| formula | space group | case | observed | functional | remark | result |
|---|---|---|---|---|---|---|
| Ni₆SiS₂ | I4mm | - | - | PET-OMat-S (machine-learned potential) | - | lowest zone-center optical phonon frequency (negative if imaginary) 53.29 cm-1 |
| B2 GaCo | Pm3̄m | on the lattice of CoAl | - | PBE | - | mean density of states in a window of roughly ±0.2 eV centred on EF 0.597 states/eV per atom; mean carrier speed at the Fermi energy 2.609 10⁵ m/s; maximum atom-resolved spin moment 0.000 μ_B; unscreened plasma energy averaged over polarisation directions 4.196 eV; orientation-averaged ρλ product 13.98 10⁻¹⁶ Ω m² |
| Bi₁₈Fe₆Nd₅ | F4̄3m | - | - | PBE | - | atomic volume 27.1 Å^3/atom |
| MoW₂Nb₂ | Cm | +3% biaxial strain in the (001) plane, other dimensions held | - | r2SCAN | - | mean density of states in a window of roughly ±0.2 eV centred on EF 0.527 states/eV per atom; ΔE vs. the undeformed cell 46.68 meV atom⁻¹; average of the two in-plane principal stresses (tension taken as positive) 14.38 GPa |
| BiSbSe₂Te | R3m | - | highest zone-centre phonon 186.6 cm⁻¹ (5 K, polarised Raman scattering) | PBE+D3(BJ) | without LO-TO splitting | highest optical phonon frequency at Γ 181 cm-1 |
| Al₃Ga₂YN₆ | P3m1 | +1% biaxial strain in the (11-20) plane | - | PBEsol | - | conduction-band effective mass 0.22 m0 |
| Zn₃Na₂Te₄ | P4̄3m | -0.5% biaxial strain in the (111) plane | - | MACE-MPA-0 (machine-learned potential) | - | ΔE vs. the undeformed cell 0.204 meV atom⁻¹; average of the two in-plane principal stresses (tension taken as positive) -0.209 GPa |
| CrTiCl₆ | - | 2D form | - | HSE06 | - | maximum atom-resolved spin moment 2.797 μ_B |